- MnFeF6 (space group No. 139): r2SCAN+U maximum local moment m_max 4.03 Bohr magnetons, saturation magnetization 0.00 T, energetic preference for ferromagnetism over the lowest-lying alternative ordering -52 meV per magnetic atom
- BaLaFe3O7 (space group No. 35): r2SCAN+U maximum local moment m_max 3.74 Bohr magnetons, saturation magnetization 0.00 T, energetic preference for ferromagnetism over the lowest-lying alternative ordering -174 meV per magnetic atom
- Cs2BaEuI6 (space group R3): PBE maximum local moment m_max 6.92 Bohr magnetons, saturation magnetization 0.15 T, energetic preference for ferromagnetism over the lowest-lying alternative ordering 0.0 meV per magnetic atom
- V6SeS11 (space group No. 6): r2SCAN+rVV10 maximum local moment m_max 1.03 Bohr magnetons
- Mn2AlTi3O8 (space group No. 166): r2SCAN maximum local moment m_max 3.92 Bohr magnetons, saturation magnetization 0.54 T, energetic preference for ferromagnetism over the lowest-lying alternative ordering -66.9 meV per magnetic atom
- KVTcO5 (space group No. 15): r2SCAN maximum local moment m_max 1.28 Bohr magnetons, saturation magnetization 0.00 T, energetic preference for ferromagnetism over the lowest-lying alternative ordering -265.4 meV per magnetic atom
- Ba3Cr2O8 (space group No. 5): r2SCAN+U maximum local moment m_max 0.77 Bohr magnetons, saturation magnetization 0.11 T, energetic preference for ferromagnetism over the lowest-lying alternative ordering 1 meV per magnetic atom
- MnF3 (space group No. 225): r2SCAN+U maximum local moment m_max 3.83 Bohr magnetons, saturation magnetization 0.82 T, energetic preference for ferromagnetism over the lowest-lying alternative ordering 91 meV per magnetic atom; vs expt.: MnF3 (monoclinic, C2/c): ordered moment = 4 μB (for Mn, 4.2 K)
- Fe3O4F (space group No. 9): r2SCAN+U maximum local moment m_max 3.89 Bohr magnetons, saturation magnetization 0.00 T, energetic preference for ferromagnetism over the lowest-lying alternative ordering -239 meV per magnetic atom
- TaFe4Ge2 (space group No. 160): PBE maximum local moment m_max 2.46 Bohr magnetons, saturation magnetization 0.38 T, abs(P(E_F)) 96 %, energetic preference for ferromagnetism over the lowest-lying alternative ordering -1 meV per magnetic atom
- Cr2CClF (space group No. 10): r2SCAN+rVV10 maximum local moment m_max 2.42 Bohr magnetons, saturation magnetization 0.00 T
- Ta3V2Ru5 (space group No. 10): PBE maximum local moment m_max 0.84 Bohr magnetons, saturation magnetization 0.00 T, abs(P(E_F)) 0.0 %, energetic preference for ferromagnetism over the lowest-lying alternative ordering -26 meV per magnetic atom
- Li2Y2Ag (space group P4/nmm): PBE maximum local moment m_max 0.09 Bohr magnetons, saturation magnetization 0.02 T, abs(P(E_F)) 13 %, energetic preference for ferromagnetism over the lowest-lying alternative ordering 2 meV per magnetic atom
- Mn3F8 (space group No. 12): r2SCAN+U maximum local moment m_max 4.18 Bohr magnetons, saturation magnetization 0.00 T
- La5Fe3O12 (space group No. 1): PBE maximum local moment m_max 3.65 Bohr magnetons, saturation magnetization 0.21 T, energetic preference for ferromagnetism over the lowest-lying alternative ordering -157 meV per magnetic atom
- LiMnFeO4 (space group No. 31): r2SCAN+U maximum local moment m_max 3.83 Bohr magnetons, saturation magnetization 0.00 T, energetic preference for ferromagnetism over the lowest-lying alternative ordering -115.2 meV per magnetic atom
- V3O5 (space group No. 2): r2SCAN+U maximum local moment m_max 1.53 Bohr magnetons, saturation magnetization 0.71 T; vs expt.: V3O5 (P2/c): ordered moment = 1.05 μB (for V, 1.5 K, neutron powder diffraction)
- VReBr2Cl4 (space group No. 5): r2SCAN+U+rVV10 maximum local moment m_max 2.39 Bohr magnetons, saturation magnetization 0.00 T, energetic preference for ferromagnetism over the lowest-lying alternative ordering -52 meV per magnetic atom
- EuLuAgS3 (space group C2/m): r2SCAN (remark: the magnetic order is undecided) maximum local moment m_max 6.81 Bohr magnetons, saturation magnetization 0.00 T, abs(P(E_F)) 0.0 %, energetic preference for ferromagnetism over the lowest-lying alternative ordering -1 meV per magnetic atom
- Cs4KGdO4 (space group No. 146): PBE maximum local moment m_max 6.74 Bohr magnetons, saturation magnetization 0.26 T, energetic preference for ferromagnetism over the lowest-lying alternative ordering 0.0 meV per magnetic atom
- Rb2MgCrF6 (space group No. 26): r2SCAN+U maximum local moment m_max 3.10 Bohr magnetons, saturation magnetization 0.00 T, energetic preference for ferromagnetism over the lowest-lying alternative ordering -2 meV per magnetic atom
- La2FeReO8 (space group No. 82): r2SCAN+U maximum local moment m_max 3.85 Bohr magnetons, saturation magnetization 0.00 T, energetic preference for ferromagnetism over the lowest-lying alternative ordering -0.6 meV per magnetic atom
- Gd2OsIn8 (space group No. 123): r2SCAN maximum local moment m_max 7.19 Bohr magnetons, saturation magnetization 0.00 T, abs(P(E_F)) 0.0 %, energetic preference for ferromagnetism over the lowest-lying alternative ordering -16 meV per magnetic atom
- CmF3 (space group No. 194): r2SCAN (remark: the magnetic order is undecided) maximum local moment m_max 6.47 Bohr magnetons, saturation magnetization 1.58 T, energetic preference for ferromagnetism over the lowest-lying alternative ordering 0.0 meV per magnetic atom